Calculated properties

CsNaMg2As2 in P4mm by DFT-LDA (remark: doubtful) → mean electronic relative permittivity 7.863, long-wavelength refractive index (mean over directions) 2.804
RbNaCaH4 in I4mm by DFT (PBEsol) (remark: without LO-TO splitting) → top optical phonon 1280 cm-1
B1 lead monosulfide, -0.5% uniaxial strain parallel to [110] by HSE06 hybrid DFT → volume 26.5 Å³/atom; vs expt.: unstrained PbS (Fm-3m): volume 26.15 Å³/atom (diffraction)
MgHgS2 in P3m1, +0.75% uniaxial strain parallel to [1-100] by HSE06 hybrid DFT → lattice constant a 4.133 Å, lattice constant c 13.26 Å, density 4.921 g/cm³, mean distance to the nearest neighbour 2.494 Å, shortest distance from S to its first shell of neighbours 2.453 Å, longest distance from S to its first shell of neighbours 2.569 Å
copper ditelluride in Pnnm by r2SCAN meta-GGA → density 7.039 g/cm³, mean distance to the nearest neighbour 2.745 Å, lattice constant a 5.543 Å, lattice constant b 6.720 Å, lattice constant c 4.038 Å, mean distance from the Te site to its first shell of neighbours 2.745 Å
YHBrI in R3m by r2SCAN+D3(BJ) (remark: without LO-TO splitting) → top optical phonon 1013 cm-1
Ta3Si2 in P4/mbm by LDA (VWN) → density of states within about 0.4 eV of the Fermi level 0.534 states/eV per atom
CaIn2PbBr6 in R3 by DFT (PBEsol) → volume 35.5 Å³/atom
Sr2CdBi2 in Cmc21 by DFT (PBEsol) → energy of formation -0.74 eV/atom
PtAu2Zn in P4/mmm by HSE06 hybrid DFT → lowest optical phonon at the zone centre (negative if imaginary) 85.51 cm⁻¹
LaHg3Al in I4mm, -0.5% biaxial strain in the (001) plane by HSE06 hybrid DFT (remark: without LO-TO splitting) → top optical phonon 300 cm-1
YSc5WO12 in P1, (001)-plane biaxial strain: +1% by r2SCAN meta-GGA → longest distance from O to its first shell of neighbours 2.324 Å, strain normal to the (001) plane -0.921 %
BaSrRhNiO6 in F-43m by r2SCAN meta-GGA → bulk modulus 150 GPa
Sr4S3Se in Pm-3m by DFT-LDA → lowest optical phonon at the zone centre (negative if imaginary) 76.13 cm⁻¹
Ti5CN4 in P-6m2 by DFT (PBEsol) → calculated band gap 0.00 eV
TaV5 in Cmmm by MACE-MPA-0 (machine-learned potential) → volume 14.2 Å³/atom